DFT results

When ZnZrBi (space group No. 129) is calculated with optPBE-vdW, the volume is 23.5 Å³ per atom.

We ran PBEsol on BaRu2BP (space group No. 107) and found that its volume is 18.2 Å³ per atom.

When VWNbRu (space group F-43m) is calculated with PBEsol, the volume is 14.8 Å³ per atom.

We ran PBEsol on In4As3Bi (space group No. 215) and found that its volume is 30.5 Å³ per atom.

When PdPtNi2GeSi (space group No. 99) (-2.4% uniaxial deformation along [110]) is calculated with PBEsol, the volume is 12.8 Å³ per atom.

When corundum-type V2O3 (space group R-3c) (+1.6% uniaxial strain along [0001]) is calculated with r2SCAN, the volume is 10.0 Å³ per atom. When unstrained V2O3 (R-3c) is measured, the volume is 9.86 Å³/atom (diffraction).

We ran PBEsol on MoSi2-type Ti2Pd ((110) plane strained biaxially by -0.75%) and found that its volume is 15.4 Å³ per atom. In the lab, unstrained Ti2Pd (I4/mmm) shows a volume of 16.00 Å³/atom (diffraction).

We ran LDA on MgCa2F6 (space group No. 162) (+1.5% uniaxial deformation along [0001]) and found that its volume is 12.7 Å³ per atom.